Simulation summary

| compound | symmetry | case | functional | volume [Å³/atom] | lab value |
|---|---|---|---|---|---|
| magnesium peroxide | R-3m, No. 166 | - | GGA-PBE | 10.3 | - |
| chalcopyrite AIS | - | (110) plane strained biaxially by -1% | SevenNet-l3i5 (machine-learned potential) | 25.0 | unstrained AgInS2 (I-42d): volume = 24.16 Å³/atom (diffraction) |
| Mg3CdZn2O6 | Cm, No. 8 | (001) plane strained biaxially by +2.4% | GGA-PBEsol | 12.7 | - |
| TiTaC2 | P2/m, No. 10 | ε_[001] = -1.5%, uniaxial | PET-OMAD-S (machine-learned potential) | 10.4 | - |